Compound, Space group, Case, Functional, Remark, Average volume per atom [Å^3/atom], experimental value
Hf5CrN6, C2/m, -, r2SCAN, not the ground state, 11.2, -
IF5 (iodine(V) fluoride), Cmc21, at p = 1 GPa, r²SCAN+D3(BJ), -, 14.8, IF5 (C2/c) at ambient pressure: volume 15.91 Å³/atom (diffraction)
MoNiCuAl, P4mm, -, PBEsol, -, 12.6, -
gamma-gallium monoselenide, R3m, at p = 3 GPa, r²SCAN+rVV10, -, 22.8, GaSe (P63/mmc) at ambient pressure: volume 24.24 Å³/atom (diffraction)
VMnCo4Ga2, R-3m, -, PBEsol, -, 11.4, -
Nb3Ru4Ge4, Immm, -, PBEsol, -, 15.4, -
Co2Ni2Cu3, Imm2, at 4 GPa, EAM (force field), -, 11.1, -
Sn3GeSi2, I-4m2, -, PET-OMat-S (machine-learned potential), -, 28.7, -
USi3 (uranium trisilicide), Pm-3m, -, rVV10, -, 16.6, volume 16.36 Å³/atom (diffraction)
InAl5P2As4, P3m1, -, LDA, -, 22.4, -
ordered Sn0.3125Ge0.625Si0.0625, P3m1, -, PBEsol, -, 26.2, -
NaAgMnTe2, Cm, at p = 1.5 GPa, r2SCAN, -, 26.3, -
C8H6S2, P21/c, -, r²SCAN+D4, -, 11.5, "volume 11.00 Å³/atom (100 K, diffraction)"
CoPt3Ni4, P4/mmm, -, PBEsol, -, 12.3, -
SrPbMo2O8, I-4, +0.8% uniaxial strain along [001], r2SCAN, -, 14.9, -
V15Mn, Cmmm, -, PET-OMat-S (machine-learned potential), -, 13.2, -
4H-Ag, P63/mmc, +2% uniaxial strain along [11-20], LDA, -, 16.1, unstrained Ag (P63/mmc): volume 18.04 Å³/atom (diffraction)
WMoCo, P3m1, -, MACE-MPA-0 (machine-learned potential), -, 14.3, -
Ti8SiGeC4S2, Imm2, at p = 4 GPa, PBEsol, -, 12.2, -
pyrochlore Lu2Pt2O7, -, -, PET-OMAD-S (machine-learned potential), -, 11.5, -
Sr2Pt4SnGeSi2, P-4m2, -, PBEsol, -, 19.4, -
RhCu7, Fm-3m, +1% biaxial strain in the (001) plane, PBEsol, -, 11.8, -
SrCuSF, P4/nmm, uniaxially strained by -3.6% along [001], MS2, -, 16.4, unstrained SrCuSF (P4/nmm): volume 16.94 Å³/atom (diffraction)
ordered Sn0.4Ge0.6Se, Immm, "(001) biaxial strain, ε = -3%", r2SCAN, -, 23.2, -